compound	space group	functional	atomic volume [A^3/atom]	measured
intermetallic TaTi5	P6/mmm	PET-OMat-S (machine-learned potential)	17.4	-
BaC2 (barium carbide)	C2/c	HSE	23.3	-
CuCNSe	Cmc21	PET-OMAD-S (machine-learned potential)	19.1	-
Co8NiPt2	Cm	r²SCAN	11.7	-
IrInO4 (iridium indium oxide)	I41md	r²SCAN	11.8	-
MnCoCuNi	Pmmm	PET-OMat-S (machine-learned potential)	11.6	-
AgCrTe2 (silver chromium telluride)	R-3m	GGA-PBEsol	27.2	-
Sc3VO6 (scandium vanadium oxide)	R3	GGA-PBEsol	11.1	-
SbAgSe2	R-3m	r²SCAN	23.9	-
KHSeO3	P-1	MACE-MPA-0 (machine-learned potential)	16.0	-
intermetallic Hf3Ru4Al	Pmmm	DFT-LDA	15.3	-
Cd3Hg2S3Te2	Cm	SevenNet-0 (machine-learned potential)	30.3	-
RuMoTa4C2N4	Cm	vdW-DF	12.1	-
Ga3AlAs3Sb	Cm	GGA-PBEsol	24.2	-
intermetallic LiMg3W2Pd18	I4mm	GGA-PBEsol	14.7	-
Ba2IrO6 (barium iridium oxide)	Fm-3m	r²SCAN	15.2	-
Y2Ba2TeSe3H2	Fmmm	GGA-PBEsol	26.7	-
BaLaZn2Si2 (barium lanthanum zinc silicide)	P-3m1	r²SCAN	24.6	-
CdCuBi4S8 (cadmium copper bismuth sulfide)	C2/m	GGA-PBEsol	22.9	-
CdGeO3	C2/c	MACE-MPA-0 (machine-learned potential)	13.7	volume 13.41 Å³/atom (diffraction)
CaLa3Rh4Sn8	Cm	GGA-PBEsol	22.7	-
intermetallic Y5PdCu4	P4/mmm	r²SCAN	20.9	-
Zr2Te (zirconium telluride)	C2/m	PET-OMat-S (machine-learned potential)	25.1	-
intermetallic Ba4Pb2Bi5	P2/m	r²SCAN	39.2	-
TaHf2Se3Te3	P1	rVV10	27.7	-
Mg2GeSiN4	Pmn21	GGA-PBEsol	11.2	-
Zn4Cd2S2Te3Se	C2	GGA-PBEsol	23.1	-
intermetallic PdCu8	I4/mmm	SevenNet-0 (machine-learned potential)	12.2	-
Pd3AuBi6Sb2 (palladium gold bismuth antimonide)	R-3	r²SCAN	25.8	-
Ga4Al2PBi5	R3	PET-OMat-S (machine-learned potential)	31.2	-
CsCu5Se3 (cesium copper selenide)	Pmma	SevenNet-l3i5 (machine-learned potential)	20.9	volume 20.49 Å³/atom (300 K, diffraction)
Hf5S8Se2	C2/m	rVV10	23.4	-